Simulation summary

Q: What does DFT (PBEsol) give for Sc4Mn2Fe2Si3Ge (Pm)?
A: The calculated band gap is 0.00 eV.

Task: estimate the hybrid DFT (HSE06) result for SrNbPSe2 (P4/mmm, No. 123).
Answer: calculated band gap 0.00 eV

Q: What does DFT (r2SCAN) give for HgGeBi2 (I-42d, No. 122)?
A: The calculated band gap is 0.00 eV.

Task: estimate the DFT (r2SCAN) result for MgCr3VS8 (R3m, No. 160).
Answer: calculated band gap 0.69 eV

Task: estimate the hybrid DFT (HSE06) result for RbRaF6 (P-3, No. 147).
Answer: calculated band gap 0.00 eV

Q: What does r2SCAN+rVV10 give for Tl2PdHg2Cl8 (C2/m, No. 12)?
A: The calculated band gap is 1.81 eV.

Q: What does DD-r2SCANH give for C34H42N6NiS4 (P-1) (at 3 GPa)?
A: The calculated band gap is 2.04 eV.

Task: estimate the hybrid DFT (HSE06) result for PbGe3SSe3 (Cm, No. 8) (-2.25% uniaxial strain along [010], other dimensions held).
Answer: calculated band gap 0.56 eV

Task: estimate the GW (G0W0@HSE06) result for germanium carbide (GeC) (P6_3/mmc, No. 194) (-3.6% uniaxial strain along [0001], other dimensions held).
Answer: calculated band gap 0.71 eV

Q: What does DFT (r2SCAN) give for BeCd3Te4 (I-42m, No. 121) (+2.25% shear strain between [100] and [001])?
A: The calculated band gap is 1.61 eV.

Task: estimate the PBEsol+U+SOC result for RbFeF6 (R-3m, No. 166) (on the lattice of RbRuF6).
Answer: calculated band gap 1.74 eV

Q: What does hybrid DFT (HSE06) give for HfNbSe2Te2 (C2/m)?
A: The calculated band gap is 0.00 eV.

Q: What does hybrid DFT (HSE06) give for Ti2InN (R3m)?
A: The calculated band gap is 0.00 eV.
Experiment gives Ti2InN (Cr2AlC type, P63/mmc) a band gap of 0 eV (a metal, no gap).

Task: estimate the PBEsol+D3 result for Ag2Cu2AlInGa2Se4Te4 (C2, No. 5) (+2% biaxial strain in the (100) plane).
Answer: calculated band gap 0.27 eV

Q: What does hybrid DFT (HSE06) give for silver indium telluride (AgInTe2) (I-42d, No. 122)?
A: The calculated band gap is 0.99 eV.
As measured, it has a band gap of 1.03 eV.

Task: estimate the PBEsol+DMFT result for MoFe4Au (F-43m, No. 216) (-1% biaxial strain in the (001) plane).
Answer: calculated band gap 0.00 eV

Q: What does hybrid DFT (HSE06) give for Mg4Pt2GaSn (P-6m2) (+1% uniaxial strain along [1-100])?
A: The calculated band gap is 0.00 eV.

Task: estimate the HSE06+D3 result for C4F6 (R-3m, No. 166) (+3% biaxial strain in the (0001) plane, other dimensions held).
Answer: calculated band gap 7.75 eV

Task: estimate the DD-r2SCANH result for RbAlP (C2/m, No. 12).
Answer: calculated band gap 1.43 eV

Q: What does hybrid DFT (HSE06) give for Co3Ni2 (P4/mmm, No. 123) (+2.25% biaxial strain in the (110) plane, other dimensions held)?
A: The calculated band gap is 0.00 eV.

Q: What does HSE06@PBE give for Mg3ZnSn2Si2O12 (P1, No. 1)?
A: The calculated band gap is 4.20 eV.

Task: estimate the DFT (r2SCAN) result for zinc gallium selenide (ZnGa2Se4) (Fd-3m, No. 227) (-4.5% uniaxial strain along [110], other dimensions held).
Answer: calculated band gap 0.64 eV
Experiment gives unstrained ZnGa2Se4 (phase not stated) a band gap of 2.2 eV (298 K, approximate value).

Q: What does DFT (PBEsol) give for Bi3SbV4O16 (P2, No. 3) (+0.8% biaxial strain in the (100) plane)?
A: The calculated band gap is 1.96 eV.

Q: What does DFT (r2SCAN) give for Sn5C3Ge2 (P3m1, No. 156) (+3.38% shear strain between [1-100] and [11-20])?
A: The calculated band gap is 0.00 eV.